First-principles data

PBE run on O3-NaScO2 [R-3m], neutral Na vacancy, 28-atom cell finished: mean outward shift of the defect site's first shell of neighbours = 0.066 Å, largest shift of a host atom = 0.067 Å
PBE run on α-rhodium sesquioxide (0001), 7.0 Å slab finished: surface energy = 1.19 J/m2
r2SCAN run on cubic aluminum arsenide (1 1 0), 8.1 Å slab finished: calculated band gap = 1.51 eV; vs observed: bulk AlAs (cubic, F-43m): band gap = 2.16 eV (indirect)
r2SCAN+rVV10 run on D023 hafnium trialuminide (1 0 0), 10.0 Å slab (remark: doubtful: it includes the strain energy of another functional's geometry) finished: surface energy = 2.02 J/m2
SevenNet-l3i5+D3(BJ) (machine-learned potential) run on AgAuK2O4 [P-1] finished: bulk modulus = 54 GPa
r2SCAN run on NbRu2Ta (1 1 0) [P4/mmm], 8.6 Å slab finished: work function = 4.69 eV
AM05 run on C2La2Li6SSe [Cm] (remark: doubtful) finished: mean electron effective mass = 3.12 m_e
PBEsol run on AuCu3-type ScIn3 [Pm-3m], neutral In vacancy, 32-atom cell finished: mean outward shift of the defect site's first shell of neighbours = -0.061 Å, largest shift of a host atom = 0.136 Å
r2SCAN run on Fe3Mn3PSb2 [P-6] finished: formation energy = -0.07 eV/atom
BLYP run on tungsten diphosphide (WP2) [Cmc2_1], (0 1 0) surface, 16.7 Å slab finished: density of states within about 0.2 eV of the Fermi level = 0.324 states/eV per atom
PBE run on NbMo3Se5Te3 [P3m1] (remark: doubtful: it includes the strain energy of another functional's geometry) finished: formation energy = -0.51 eV/atom
LDA run on In2Ga2S3Te [Cm], sheet, 2 layers finished: calculated band gap = 0.86 eV
HSE06@PBE run on zinc telluride (ZnTe) [F-43m], (1 1 0) surface, 13.1 Å slab finished: ionization energy = 5.68 eV; vs observed: ionisation energy = 5.76 eV ((110) face)
r2SCAN+rVV10 run on InLiO [P4/mmm] (remark: doubtful: it includes the strain energy of another functional's geometry) finished: formation energy = -1.30 eV/atom
MACE-MPA-0 (machine-learned potential) run on Li3NaNb2O12Sb2 [R3] finished: volume = 11.3 Å³/atom
HSE06@PBE run on PtSiZr [F-43m] finished: calculated band gap = 1.60 eV
PBE run on N2RuW [P3m1] finished: density of states within about 0.4 eV of the Fermi level = 0.606 states/eV per atom
PBEsol run on β-Ag2Te [P21/c] finished: lattice constant a = 7.829 Å, lattice constant b = 4.405 Å, lattice constant c = 8.987 Å, density = 8.711 g/cm³, mean distance to the nearest neighbour = 2.822 Å, β of the conventional cell = 122.4 °; vs observed: a = 8.162, b = 4.467, c = 8.973 Å (monoclinic beta phase, P21/c setting, on the paper's own axes), density = 8.41 g/cm³ (α, monoclinic)
PBE run on Al4Ir3 [C2/m] finished: volume = 17.4 Å³/atom
HSE06@PBE run on hafnium dioxide (HfO2) [P4_2/nmc], (1 0 0) surface, 8.9 Å slab finished: ionization energy = 6.29 eV
HSE06@PBE run on SiGe [P63mc], (10-10) surface, 10.2 Å film, hydrogen-capped finished: electron affinity = 3.36 eV
PBEsol run on KNbS2 [P63/mmc], (11-20) surface, 5.1 Å film finished: surface energy = 1.00 J/m2
LDA run on Cd2Hg3Te6Zn [Cm] finished: mean distance from Cd to its 4 nearest neighbours = 2.773 Å
HSE03 run on cadmium(II) sulfide (CdS), film, in (11-20) orientation,, around 8 Å in thickness finished: calculated smallest direct gap = 2.725 eV